Simulation summary

Pb2 Se4 Si1 [P21/c], (001) in-plane biaxial strain of +1.5%, no out-of-plane cell relaxation; PET-OMAD-S (machine-learned potential); energy relative to the unstrained cell: 1.407 meV/atom; mean in-plane stress, positive in tension: 0.484 GPa
CoNi3Ge2Si2 [Pm]; DFT (PBE); density of states within about 0.2 eV of the Fermi level: 0.296 states/eV per atom
ordered SnS1.5Te0.5 [C2], under an applied pressure of 1.5 GPa; r2SCAN meta-GGA; volume: 29.1 Å³/atom
brookite TiO2 [Pbca], -1.2% biaxial strain in the (001) plane; DFT-LDA; volume: 10.3 Å³/atom [measured: unstrained TiO2 (Pbca): volume 10.72 Å³/atom (diffraction)]
CoPdGeSi [Pm]; rev-vdW-DF2 (remark: doubtful: it includes the strain energy of another functional's geometry); formation energy: -0.42 eV/atom
PbCaZr2O6 [Cmmm]; r2SCAN meta-GGA; hole mass (harmonic mean over directions): 0.534 m_e
Ni5Al3 [Cmmm]; DFT (PBEsol); formation energy: -0.58 eV/atom
ordered Sn0.5Ge0.5O2 [P-421m]; WC; theoretical band gap: 0.58 eV
B2 VFe; DFT (PBEsol); elastic Debye temperature: 423.8 K
HfPt2NiSi4 [Pm]; DFT (PBEsol); theoretical band gap: 0.00 eV
Pb3 S7 Zr2 [I4/mmm]; DFT-LDA; volume: 23.8 Å³/atom
Pb2ZrSnSe6 [Cm], +1.5% shear strain between [100] and [010]; DFT (PBE); theoretical band gap: 0.71 eV